When trigonal AlScN2 (11-20) in P3m1 (film thickness 10.0 Å) is calculated with PBEsol, the surface energy σ is 1.52 J m⁻². When orthorhombic GeSiO4 (010) in Cmmm (film thickness 12.4 Å) is calculated with rev-vdW-DF2, the ionisation energy is 8.04 eV. When an isolated sheet of monoclinic ReMoS4 in Pm (1L nanosheet) is calculated with r²SCAN+D3(BJ), the work function is 4.56 eV. We ran r²SCAN on a V_Al⁰ center (next to 1 As, 1 P and 2 Sb) in triclinic Al5PAs3Sb in P1 (30-site supercell, all Δμ = 0 relative to the elemental phases) and found that its E_form is 3.20 eV. In experiments on SrB6 (Pm-3m), the work function is 2.67 eV (Richardson constant 0.14 A/cm2K2). We ran PBEsol on cubic strontium hexaboride (110) in Pm-3m (film thickness 14.8 Å) and found that its work function is 4.93 eV. We ran PBE on a Mo_Mn center in cubic manganese in Fm-3m (Mo doping level: 12.5%) (remark: doubtful: the cells may be in different spin or electronic states, so their differences needn't come from the stated change) and found that its lattice parameter along the a axis is 3.609 Å, its ⟨d_NN⟩ (dopant site, 12-fold coordination) is 2.552 Å and its atomic volume change ΔΩ/Ω_0 is 8.749 %. We ran r²SCAN on orthorhombic NiPdCoSi6 in Imm2 and found that its calculated energy gap is 0.00 eV. We ran LDA on the (11-20) surface of InGa2AlSb4 in P3m1 (11.0 Å film) and found that its ionisation energy is 4.90 eV. We ran LAK on an isolated sheet of rhombohedral Mo4Se7S in R3m (N = 2 layers) (remark: doubtful) and found that its EA is 3.87 eV. When monoclinic TeSe5 in C2 is calculated with GLLB-SC, the effective mass of electrons is 0.10 m₀. We ran HSE06@PBE on an isolated sheet of monoclinic Sn2HfS5Se in Cm (1L nanosheet) and found that its calculated energy gap is 1.40 eV. When monoclinic GaAlIn3P5 (010) in Cm (film thickness 6.0 Å) is calculated with HSE06@PBE, the ionisation energy is 5.77 eV. We ran PBE+D3(BJ) on an In_i⁰ center in indium arsenide (32-atom host supercell, In-rich regime) (remark: doubtful: it includes the strain energy of another functional's geometry) and found that its E_form is 2.31 eV. We ran LDA on a sheet of GeSb2Se2Te2 in R3m (1 layer) (remark: doubtful) and found that its EA is 4.31 eV. In experiments on ZnMgO2 (alloy, P63mc), the band gap is 4.5 eV (film). When tetragonal ZnMgO2 (110) in P4/mmm (film thickness 8.5 Å) is calculated with HSE03, the calculated smallest direct gap is 4.013 eV. Measurements on SrFBr (P4/nmm) find a = 4.218, c = 7.337 Å (PbFCl type). When matlockite-type SrFBr is calculated with PBEsol, the lattice parameter along the a axis is 4.176 Å, the unit-cell edge length c is 7.294 Å, the volumetric mass density is 4.870 g/cc, the mean NN distance is 2.725 Å and the minimum nearest-neighbour distance is 2.489 Å. We ran HSE06@PBE on ferroelectric sodium nitrite (110) (film thickness 14.8 Å) and found that its ionisation energy is 6.99 eV. We ran SevenNet-0 (machine-learned potential) on trigonal Si2SbAs3O14 in P3 (remark: doubtful: the cell and its end members may not have kept one structure) and found that its mixing energy relative to SiSb2O7 and SiAs2O7 in the P63/m structure is 5.480 meV/atom. We ran PBEsol on a Ti_Zn⁰ center in CsCl-type ZnTi (32-atom host supercell, Zn-rich regime) and found that its E_form is 1.29 eV. We ran BLYP on Hf substituting for Ta in TaNbO5 in Pmc21 (1 in 4) and found that its net magnetic moment of the simulation cell (spin only) is 1 μ_B and its largest on-site spin moment is 0.153 μ_B. When rock-salt tin monophosphide is calculated with r²SCAN, the bulk modulus B_0 is 82 GPa. When monoclinic BiSnSbTe4 in P2_1/m is calculated with r²SCAN+rVV10, the directional harmonic mean hole mass ⟨1/m_h*⟩⁻¹ is 0.068 m₀. In the lab, Co2B (I4/mcm) shows an ordered moment of 0.81 μB (single crystal, for Co, magnetometry). When tetragonal dicobalt boride in I4/mcm is calculated with PBE, the density of states N(E) averaged over approximately E_F ± 0.2 eV is 1.021 states/eV per atom, the spin polarization near the Fermi level is -50.10 % and the largest on-site spin moment is 1.018 μ_B. We ran PBE on a V_Y⁰ center in orthorhombic YCaPS in Pmmm (-1.6% biaxial epitaxial strain on (100) (ordered-phase indexing), 32-atom simulation cell, elemental phases as reference) (remark: doubtful: it includes the strain energy of another functional's geometry) and found that its E_form is 6.93 eV. We ran HSEsol on a Sb_Zn center in rhombohedral ZnCdSeTe in R3m (1 out of 7) and found that its largest on-site spin moment is 0.041 μ_B. We ran PBE on W substituting for V in VMoB4 in Pmmm (1 in 4) and found that its density of states N(E) averaged over approximately E_F ± 0.4 eV is 0.465 states/eV per atom. We ran PET-OMat-S (machine-learned potential) on orthorhombic AlIn2P2As (010) in Imm2 (film thickness 12.4 Å) and found that its surface energy σ is 0.60 J m⁻². When monoclinic Ge5Si7 in Cm is calculated with PET-OMat-S (machine-learned potential), the Hill shear modulus is 53.84 GPa and the Hill-averaged Young's modulus is 129.7 GPa. We ran PBE on orthorhombic VHfO4 in Cmmm and found that its lattice parameter along the a axis is 6.574 Å, its unit cell dimension b is 6.658 Å, its unit-cell edge length c is 3.121 Å, its volumetric mass density is 7.134 g/cc, its mean NN distance is 1.971 Å and its mean interatomic distance between hafnium and its 6 nearest neighbouring atoms is 2.080 Å. When matlockite-type BaFCl (100) (film thickness 4.3 Å) is calculated with PET-MAD-S 1.6 (machine-learned potential), the surface energy σ is 0.40 J m⁻². We ran rev-vdW-DF2 on a thin (010)-oriented layer of Sn8AuPd (~12 Å thick, indexed on the ordered crystal's axes) and found that its work function is 4.16 eV. When a V_W⁰ center (next to 6 Se) in hexagonal WSSe in P-6m2 (24-atom host supercell) is calculated with PBEsol, the net magnetic moment of the simulation cell (spin only) is 0.000 μ_B and the largest on-site spin moment is 0.000 μ_B.